Computed values

When hexagonal GeO2 (ε_[1-100] = +1.5%, uniaxial) is calculated with HSE06@PBE, the theoretical minimum direct band gap is 5.322 eV. Experimentally, unstrained GeO2 (hexagonal, quartz type, P3121) has a band gap of 6.6 eV.
When monoclinic LiNi2P2O8 (P21/c, #14) is calculated with PBE+U, the largest local spin magnetic moment μ_spin is 1.740 Bohr magnetons.
When hexagonal ordered Ge0.75Si0.25 (P63mc, #186) is calculated with PBEsol (remark: without LO-TO splitting), the highest phonon wavenumber at q = 0 (without LO–TO splitting) is 394 cm⁻¹.
We ran PBEsol on TiB (Pnma) (-1% biaxial strain in the (001) plane) and found that its DOS within ~0.2 eV of EF is 0.494 states/eV per atom, its strain energy per atom is 4.408 meV per atom and its average in-plane stress (tensile positive) is -5.748 GPa.
When cubic KF (Fm-3m, #225) (12 GPa) is calculated with MS2, the volume per atom is 15.3 A^3/atom. When KF (Fm-3m) at ambient pressure is measured, the volume is 19.11 Å³/atom (diffraction).
We ran r2SCAN on tetragonal SrCu2O2 (I41/amd, #141) ((110)-plane biaxial strain: +2%) and found that its lattice parameter a is 5.445 Å, its lattice parameter c is 10.04 Å, its crystal density is 5.512 g/cm^3, its avg. NN distance rNN is 1.983 Å, its shortest O–X distance (X in the first shell) is 1.850 Å and its maximum first-shell O–neighbour separation r_max is 1.850 Å. When unstrained SrCu2O2 (I41/amd) is measured, a = 5.48 Å (single crystal, X-ray diffraction) and the density is 5.51 g/cm³ (single crystal, direct density measurement).
When orthorhombic CuGaAsF (I212121, #24) is calculated with PET-MAD-S 1.6 (machine-learned potential), the bulk elastic modulus is 19 GPa.
When monoclinic W3MoGe2Si6 (C2/m, #12) ((100)-plane biaxial strain: -2%) is calculated with r2SCAN, the lattice parameter a is 8.580 Å, the b lattice parameter is 3.175 Å, the lattice parameter c is 12.28 Å, the crystal density is 9.946 g/cm^3, the avg. NN distance rNN is 2.575 Å and the shortest Si–X distance (X in the first shell) is 2.558 Å.
When trigonal Sn3S5Se (P3m1, #156) ((0001)-plane biaxial strain: -2.25%) is calculated with PBE+D3(BJ), the lattice parameter a is 3.613 Å, the lattice parameter c is 17.85 Å, the crystal density is 4.901 g/cm^3, the avg. NN distance rNN is 2.579 Å, the shortest S–X distance (X in the first shell) is 2.567 Å and the maximum first-shell S–neighbour separation r_max is 2.571 Å.
We ran PET-OMat-S (machine-learned potential) on cubic LiRhAl2 (Fm-3m, #225) and found that its volume per atom is 13.7 A^3/atom. When LiRhAl2 (Fm-3m) is measured, the volume is 13.35 Å³/atom (diffraction).
We ran revPBE on orthorhombic NaCd (Pmmn, #59) and found that its DOS within ~0.2 eV of EF is 0.389 states/eV per atom.
We ran r2SCAN+rVV10 on full-Heusler TaRu2Al (fixed MoRu2Al cell) and found that its theoretical energy band gap is 0.00 eV.
We ran PBEsol on rhombohedral Ag6AsPS6 (R3, #146) (ε_[0001] = +1.2%, uniaxial) and found that its theoretical energy band gap is 0.93 eV.
We ran MACE-MPA-0+D3(BJ) (machine-learned potential) on hexagonal InS (P63/mmc, #194) (fixed InSe cell) and found that its bulk elastic modulus is 9 GPa.
When cubic InN is calculated with MACE-MPA-0 (machine-learned potential) (remark: without LO-TO splitting), the highest phonon wavenumber at q = 0 (without LO–TO splitting) is 437 cm⁻¹. Measurements on InN (F-43m) find a highest zone-centre phonon of 457 cm⁻¹ (film, Raman scattering).
We ran PBE on rhombohedral CuAuO2 (R-3m, #166) (6 GPa) and found that its volume per atom is 11.7 A^3/atom.
When MgZn3O4 (P3m1) (-2.4% biaxial strain in the (0001) plane) is calculated with rigid-ion Morse (force field), the strain energy per atom is 8.106 meV per atom and the average in-plane stress (tensile positive) is -4.791 GPa.
When a sheet of TiBr3 is calculated with r2SCAN, the electron affinity χ is 5.04 eV.
We ran PBEsol on 21R-SiC ((0001)-plane biaxial strain: -2%) and found that its CBM effective mass is 0.50 m_e. Measurements on unstrained SiC (phase not stated) find an electron mass of 0.6 m_e (mean value).
When monoclinic Na3MnO3 (P21/c, #14) is calculated with r2SCAN, the net spin moment is 0.00 μB per atom.
We ran PBE on tetragonal GeBiGaS4 (I-4m2, #119) (1.5 GPa) and found that its DOS within ~0.2 eV of EF is 0.117 states/eV per atom.
We ran r2SCAN on orthorhombic ScPb2TaO6 (Amm2, #38) (remark: doubtful) and found that its CBM effective mass is 0.83 m_e.
When monoclinic Li2GaAlO4 (C2/m, #12) ((010)-plane biaxial strain: +3%) is calculated with PBEsol, the volume per atom is 8.9 A^3/atom.
We ran PBEsol on hexagonal VAl (P-6m2, #187) ((0001)-plane biaxial strain: +3%) and found that its softest optical mode frequency at q = 0 (negative if unstable) is 203.4 cm⁻¹.
We ran PBE+D3(BJ) on trigonal ordered AlSe0.5S0.5 (P3m1, #156) ((0001)-plane biaxial strain: +0.8%) and found that its lattice parameter a is 3.666 Å, its lattice parameter c is 15.91 Å, its crystal density is 2.960 g/cm^3, its avg. NN distance rNN is 2.390 Å, its shortest Se–X distance (X in the first shell) is 2.435 Å and its maximum first-shell Se–neighbour separation r_max is 2.435 Å.
When tetragonal LiPN2 (I-42d, #122) (-1.5% (001) biaxial strain, out-of-plane dimension fixed) is calculated with PBE, the softest optical mode frequency at q = 0 (negative if unstable) is 338.3 cm⁻¹.
When orthorhombic SnGeSi2O8 (Pmmm, #47) is calculated with mBJ, the harmonic average of the effective mass of holes over crystal directions is 1.931 m_e.
We ran HSE06 on trigonal ordered Sn0.5Si0.5C (P3m1, #156) (P3m1-ordered, unlike-pair fraction 12%) (remark: doubtful: it includes the strain energy of another functional's geometry) and found that its energy per atom referenced to the P3m1-ordered phase with 25% unlike pairs is 6.504 meV per atom.
When half-Heusler TaFeSb (F-43m) is calculated with r2SCAN, the c44 is 82.63 GPa, the Hill-averaged Poisson ratio is 0.280, the longitudinal wave velocity of the polycrystalline aggregate is 5.283 km s⁻¹, the S-wave velocity of the polycrystalline material is 2.921 km s⁻¹ and the Debye temperature ΘD from the average sound velocity is 374.9 K.
When a sheet of TaSe2 (-0.75% uniaxial strain along a shortest lattice vector) is calculated with r2SCAN (remark: without LO-TO splitting), the highest phonon wavenumber at q = 0 (without LO–TO splitting) is 261 cm⁻¹.
We ran PET-MAD-S 1.6 (machine-learned potential) on orthorhombic TiTaW6 (Pmmm, #47) ((001)-plane biaxial strain: +1.6%) and found that its strain energy per atom is 8.595 meV per atom and its average in-plane stress (tensile positive) is 5.202 GPa.
When monoclinic Pb6SeTe5 (C2/m, #12) ((100)-plane biaxial strain: +1.2%) is calculated with PBE, the lattice parameter a is 23.66 Å, the b lattice parameter is 4.647 Å, the lattice parameter c is 8.065 Å, the crystal density is 7.800 g/cm^3, the avg. NN distance rNN is 3.228 Å and the shortest Te–X distance (X in the first shell) is 3.265 Å.